Calculated properties

Crystal & Symmetry & Theory & Remark & Result & measured \\
\hline
1T-CrTe2 & P-3m1, No. 164 & PBE+D3 & D3 may have made this false & spin magnetic moment of Cr 2.60 μB & - \\
NaCaB5O6(OH)6·5H2O & P-1 & DFT (PBEsol) & - & C33 73.1 GPa; C44 21.7 GPa; C66 19.9 GPa & - \\
1T-S2Zr & - & optB88-vdW & - & E_f -1.69 eV atom⁻¹ & formation enthalpy -135.3 kcal/mol (298 K) \\
Cr2N & P-31m & MS2 & - & calculated bandgap energy 0.00 eV & band gap 0 eV (metallic, no gap) \\
orthorhombic CuLiO4V & - & r²SCAN+rVV10 & - & E_f -2.06 eV atom⁻¹ & - \\
Ba2NiWO6 & Fm-3m & DFT (PBEsol) & in its own antiferromagnetic order & net magnetic moment μ 0.00 μ_B/atom & - \\
tetragonal Ge3Nb5 & - & r²SCAN0 & - & mean atomic volume 16.4 Å^3/atom & - \\
pseudo-hollandite Cr5Se8Tl & - & RPBE & - & cell length a 19.386 Å; unit-cell parameter b 3.728 Å; lattice parameter c 9.210 Å; beta 106.19 deg & a = 18.699, b = 3.594, c = 8.942 Å (diffraction, on the paper's own axes) \\